DFT results

MgPb3S4 (space group R-3m) by BEEF-vdW → computed energy gap 0.5 eV
uranium iron boride (UFe3B2) (space group #191), under biaxial strain of +3% in the (0001) plane by CHGNet 0.3.0 (machine-learned potential) → atomic volume 11 Å3/atom [measured: unstrained UFe3B2 (P6/mmm): volume = 11.04 Å³/atom (diffraction)]